First-principles data

Experiment gives W (Im-3m) a volume of 15.85 Å³/atom (298 K, diffraction). When W is calculated with EAM (force field), the V/N is 15.5 Å^3/atom.
When GaSi5 [P-6m2] is calculated with SevenNet-l3i5 (machine-learned potential), the V/N is 15.3 Å^3/atom.